First-principles data

WC gives Rh₄Cu₂In₂BC [I4/mmm] (remark: doubtful: it includes the strain energy of another functional's geometry) a formation energy per atom of -0.13 eV per atom. WC gives Y4SnAsS2 [P2/m] a mean atomic volume of 23.5 Å³ per atom. MACE-MPA-0+D3(BJ) (machine-learned potential) gives Ca₂BiTaO₆ [Amm2] a mean atomic volume of 21.0 Å³ per atom. HSE06 gives Hf₃SnSe₇Te [P3m1] (+1.6% biaxial strain in the (0001) plane) a theoretical E_gap of 0.00 eV. PET-OMAD-S (machine-learned potential) gives NbMo [Pm-3m] (remark: without LO-TO splitting) a highest optical phonon frequency at Γ of 246 cm^-1. r2SCAN predicts that lanthanum lutetium oxide (LaLuO₃) [Pnma] (-2.4% biaxial strain in the (100) plane) has a theoretical minimum direct band gap of 4.660 eV. In the lab, LaLuO3 (Pnma) shows an optical gap of 5.6 eV (at an unstated temperature, on a single crystal). PBEsol predicts that orthorhombic potassium niobate (at 5 GPa) has an electron effective mass m* of 0.43 m_e. SCAN+rVV10 predicts that C6Cl6 [P21/c] has a mean atomic volume of 17.7 Å³ per atom. r2SCAN gives Mg₄CdZnS₆ [P2/m] a formation energy per atom of -1.35 eV per atom. PBEsol gives RuRhAl [Cmcm] (on the lattice of RuCoAl) a density of states within about 0.2 eV of the Fermi energy of 1.031 states/eV per atom. r2SCAN gives AlCrRh₄Ga₂ [P4/mmm] (at 12 GPa) a magnetic moment of 0.00 μ_B/atom. r2SCAN predicts that NaLaNiCuAs₂ [P6̄m2] (+1.6% biaxial strain in the (0001) plane) has a mean atomic volume of 20.7 Å³ per atom. r2SCAN gives LaMgBi2 [I4/mmm] a formation energy per atom of -0.73 eV per atom. PBEsol+DMFT gives Sn₂MnSe₃S₃ [Cm] a highest long-lived on-site d-electron moment in the paramagnetic (PM) phase of 3.415 Bohr magnetons and an instantaneous d-shell moment (maximum over sites) of 3.622 Bohr magnetons. r2SCAN gives strontium iron tungstate (Sr₂FeWO₆) [Fm3̄m] (spins ferromagnetic) a density of states within about 0.4 eV of the Fermi energy of 0.156 states/eV per atom, a spin polarization near the Fermi level of -89.31 % and a maximum spin magnetic moment on a single atom of 3.716 Bohr magnetons. Experiment gives Sr2FeWO6 (P21/c) an ordered moment of 3.86 μB (for Fe, 10 K, neutron powder diffraction). PBEsol gives Co₂₁NiPt₂ [Immm] a lattice parameter a of 4.979 Å, a length of lattice vector b of 7.023 Å, a c lattice constant of 14.94 Å, a calculated density of 10.72 g/cm3, an average nearest-neighbor distance of 2.458 Å and a shortest Ni–neighbor distance in the first coordination shell of 2.432 Å. GAM gives ZrSeTe [Immm] (at 4.5 GPa) a density of states within about 0.2 eV of the Fermi energy of 0.861 states/eV per atom. r2SCAN gives Zr₂CoPdSi₂ [C2/m] a calculated density of 7.186 g/cm3, an average nearest-neighbor distance of 2.485 Å, a lattice parameter a of 9.657 Å, a length of lattice vector b of 3.695 Å, a c lattice constant of 5.234 Å and a conventional-cell β of 91.68 °. optB88-vdW gives TiSnTaS₆ [P3m1] (+0.5% uniaxial strain along [11-20]) a density of states within about 0.2 eV of the Fermi energy of 0.313 states/eV per atom, a strain energy Es of 0.248 meV per atom and a longitudinal stress in uniaxial tension (+) or compression (−) of 0.650 GPa. LDA predicts that CdRhCo₂C [P4/mmm] has a density of states within about 0.2 eV of the Fermi energy of 0.863 states/eV per atom, a spin polarization near the Fermi level of -59.34 % and a maximum spin magnetic moment on a single atom of 0.482 Bohr magnetons. v2-sregTM predicts that VW₃S₂Se₆ [P6̄m2] has a magnetic moment of 0.08 μ_B/atom. r2SCAN gives ordered Mg₀.₄Hg₀.₄Zn₀.₂Te [I4̄m2] (+2% biaxial strain in the (001) plane) a strain along the (001) plane normal of -2.672 %. LDA predicts that Sr₂CaPBi [P4/mmm] has a formation energy per atom of -1.04 eV per atom. BEEF-vdW gives NbSn₂S₄Se₂ [P3m1] a formation energy per atom of -0.37 eV per atom.